When AlB2N2P [I-4m2, No. 119] (+3% [001] uniaxial strain) is calculated with PET-OMAD-S (machine-learned potential), the V/N is 9.5 A^3/atom.
When IrAgCu3 [Cm, No. 8] (biaxially strained by +2.4% in the (001) plane) is calculated with HSE12s, the V/N is 14.0 A^3/atom.
We ran HSE on Cu2AlBS4 [I-4, No. 82] (biaxially strained by +0.8% in the (001) plane) and found that its V/N is 16.5 A^3/atom.
When SrAu5 [F-43m, No. 216] is calculated with vdW-DF3-opt1, the V/N is 20.2 A^3/atom. In the lab, SrAu5 (P6/mmm) shows a volume of 21.10 Å³/atom (diffraction).
When VCrIr3Fe3 [P-6m2, No. 187] is calculated with MACE-MPA-0 (machine-learned potential), the V/N is 12.9 A^3/atom.
When Sc6YN7 [I4/mmm, No. 139] is calculated with GGA-PBEsol, the V/N is 11.6 A^3/atom.
When Sr2SnAgN [P4/mmm, No. 123] is calculated with r2SCAN+SOC, the V/N is 24.8 A^3/atom.
When K2MgHfTe4 [I-42m] is calculated with vdW-DF2, the V/N is 37.7 A^3/atom.
When Pt6MgAl [Fm-3m, No. 225] is calculated with HISS+SOC, the V/N is 14.6 A^3/atom.
When ZrSn2Se4Te2 [P3m1] (-0.75% biaxial strain in the (0001) plane) is calculated with rVV10, the V/N is 28.5 A^3/atom.
We ran r²SCAN on Cs2AuCl [Cmcm, No. 63] and found that its V/N is 42.1 A^3/atom.
We ran r²SCAN on Cs2KRbAu2P2 [Pm, No. 6] (at 4 GPa) and found that its V/N is 28.4 A^3/atom.
When TaCrSiC3 [P3m1, No. 156] is calculated with HSE, the V/N is 12.0 A^3/atom.
We ran MACE-MPA-0 (machine-learned potential) on Y3SbS2 [Immm] and found that its V/N is 24.1 A^3/atom.
We ran MACE-MPA-0 (machine-learned potential) on Fe3CoNi2 [P4/mmm] and found that its V/N is 11.5 A^3/atom.
When HfNbInC [P-3m1, No. 164] is calculated with HISS, the V/N is 16.5 A^3/atom.
We ran PET-OMat-S+D3(BJ) (machine-learned potential) on NiCuC4N4 [Cmcm, No. 63] and found that its V/N is 14.8 A^3/atom.
When AuSbO4 [I-4, No. 82] is calculated with GGA-PBEsol, the V/N is 15.2 A^3/atom.
We ran MACE-MPA-0 (machine-learned potential) on Ti2MoAlC2 [P3m1, No. 156] and found that its V/N is 12.5 A^3/atom.
When HfTaIn4 [P4/mmm] is calculated with r²SCAN, the V/N is 22.3 A^3/atom.
We ran HISS on Zr2BiSb [R3m, No. 160] (-0.75% [0001] uniaxial strain) and found that its V/N is 25.2 A^3/atom.
When PbCl4 [I-42m] (at 1.5 GPa) is calculated with PBEsol+D3(BJ), the V/N is 25.8 A^3/atom. When PbCl4 (C2/c) at ambient pressure is measured, the volume is 30.40 Å³/atom (150 K, diffraction).
When Ni2CuAl [I4/mmm, No. 139] (biaxially strained by +1% in the (001) plane) is calculated with PET-OMat-S (machine-learned potential), the V/N is 11.6 A^3/atom.
When HfSnO4 [I-4m2, No. 119] (biaxially strained by -0.8% in the (110) plane) is calculated with PET-OMAD-S (machine-learned potential), the V/N is 13.8 A^3/atom.
When MgPtAgIn [F-43m] is calculated with DFT-LDA, the V/N is 16.7 A^3/atom.
We ran r²SCAN on MgZr3N [Pmmm, No. 47] (at 4 GPa) and found that its V/N is 18.4 A^3/atom.
When TiAuGa [F-43m, No. 216] is calculated with PET-OMat-S (machine-learned potential), the V/N is 18.8 A^3/atom.
When Si2GeC [Cm, No. 8] is calculated with DFT-LDA, the V/N is 13.1 A^3/atom.
We ran PET-OMat-S (machine-learned potential) on CaAuNiGe2 [I-4m2, No. 119] and found that its V/N is 18.9 A^3/atom.
When TlAuI2 [C2/m, No. 12] (+1% [001] uniaxial strain) is calculated with SCAN+rVV10, the V/N is 40.1 A^3/atom.
When delta′-Ti2N [I41/amd, No. 141] (biaxially strained by -1% in the (100) plane) is calculated with PET-OMAD-S (machine-learned potential), the V/N is 12.2 A^3/atom. Measurements on unstrained Ti2N (I41/amd) find a volume of 12.58 Å³/atom (diffraction).
We ran DFT-LDA on Ag2CuAl [Pmmm, No. 47] and found that its V/N is 14.4 A^3/atom.